Crystal	Space group	observed	Functional	Remark	Result
In2Al2SbAs3	Cm	-	r²SCAN	-	density 4.837 g/cm³; mean distance to the nearest neighbour 2.529 Å; lattice constant a 14.01 Å; lattice constant b 4.253 Å; lattice constant c 7.367 Å; β of the conventional cell 99.75 °
InB4N3P2	Cm	-	GGA-PBEsol	-	density 4.392 g/cm³; mean distance to the nearest neighbour 1.719 Å; lattice constant a 10.93 Å; lattice constant b 2.692 Å; lattice constant c 8.387 Å; β of the conventional cell 126.6 °
monoclinic In2MgCl4	#12	-	r²SCAN	-	density 3.402 g/cm³; mean distance to the nearest neighbour 2.618 Å; lattice constant a 12.87 Å; lattice constant b 3.742 Å; lattice constant c 8.361 Å; β of the conventional cell 106.3 °
cubic AuCaLa3	#221	-	r²SCAN	-	density 5.200 g/cm³; mean distance to the nearest neighbour 3.212 Å; lattice constant a 5.932 Å; mean distance from the La site to its 2 nearest neighbours 2.966 Å
tetragonal ScBaF5	#123	-	r²SCAN	-	density 5.097 g/cm³; mean distance to the nearest neighbour 2.307 Å; lattice constant a 3.690 Å; lattice constant c 6.635 Å; mean distance from the Sc site to its 8 nearest neighbours 2.186 Å
half-Heusler LiZnAs	F-43m	density = 4.58 g/cm³ (zincblende), a = 5.939 Å (powder, X-ray diffraction)	r²SCAN	-	density 4.748 g/cm³; mean distance to the nearest neighbour 2.557 Å; lattice constant a 5.906 Å; mean distance from the As site to its 8 nearest neighbours 2.557 Å
rhombohedral Zn2CdBe2Te5	#160	-	r²SCAN	-	density 5.447 g/cm³; mean distance to the nearest neighbour 2.550 Å; lattice constant a 4.247 Å; lattice constant c 52.65 Å; mean distance from the Te site to its first shell of neighbours 2.591 Å
Pt4AlGa3	Im-3m	-	r²SCAN	-	density 14.33 g/cm³; mean distance to the nearest neighbour 2.674 Å; lattice constant a 6.175 Å; mean distance from Al to its 8 nearest neighbours 2.674 Å; mean distance from Ga to its 8 nearest neighbours 2.674 Å
MgZrAuPd	F-43m	-	r²SCAN	-	density 9.653 g/cm³; mean distance to the nearest neighbour 2.860 Å; lattice constant a 6.606 Å; mean distance from the Pd site to its 8 nearest neighbours 2.860 Å
rhombohedral InPd3Mg2	#166	-	r²SCAN	-	density 7.372 g/cm³; mean distance to the nearest neighbour 2.754 Å; lattice constant a 5.513 Å; lattice constant c 12.39 Å; mean distance from the Mg site to its 16 nearest neighbours 3.180 Å
rhombohedral Ga3In2N3Sb2	#160	-	r²SCAN	-	density 6.434 g/cm³; mean distance to the nearest neighbour 2.264 Å; lattice constant a 3.259 Å; lattice constant c 60.98 Å; mean distance from the N site to its 4 nearest neighbours 2.020 Å
tetragonal Sc2Ba2P2C	#139	-	GGA-PBEsol	-	density 4.520 g/cm³; mean distance to the nearest neighbour 2.559 Å; lattice constant a 4.421 Å; lattice constant c 16.49 Å; mean distance from the C site to its 4 nearest neighbours 2.210 Å
orthorhombic AlCu2	#36	-	r²SCAN	-	density 6.670 g/cm³; mean distance to the nearest neighbour 2.524 Å; lattice constant a 2.666 Å; lattice constant b 8.394 Å; lattice constant c 6.856 Å; mean distance from the Cu site to its first shell of neighbours 2.586 Å
NbB2	P63/mmc	NbB2 (hexagonal, P6/mmm): density = 6.8 g/cm³ (298 K)	r²SCAN	-	density 6.422 g/cm³; mean distance to the nearest neighbour 1.961 Å; lattice constant a 3.055 Å; lattice constant c 14.66 Å; mean distance from the Nb site to its 10 nearest neighbours 2.424 Å
cubic Cu3Cr	#221	-	r²SCAN	not the ground state	density 8.033 g/cm³; mean distance to the nearest neighbour 2.608 Å; lattice constant a 3.688 Å; mean distance from the Cu site to its 12 nearest neighbours 2.608 Å
Mo2GaC	R3m	Mo2GaC (P63/mmc): density = 8.79 g/cm³ (theoretical density from lattice parameters)	r²SCAN	-	density 8.644 g/cm³; mean distance to the nearest neighbour 2.269 Å; lattice constant a 3.024 Å; lattice constant c 19.91 Å; mean distance from the Mo site to its 3 nearest neighbours 2.117 Å